Computed values

Q: What does PET-MAD-S 1.6 (machine-learned potential) give for cubic perovskite PZO?
A: The volume is 14 Å³ per atom.
Measurements on PbZrO3 (Pbam) find a volume of 14.27 Å³/atom (100 K, diffraction).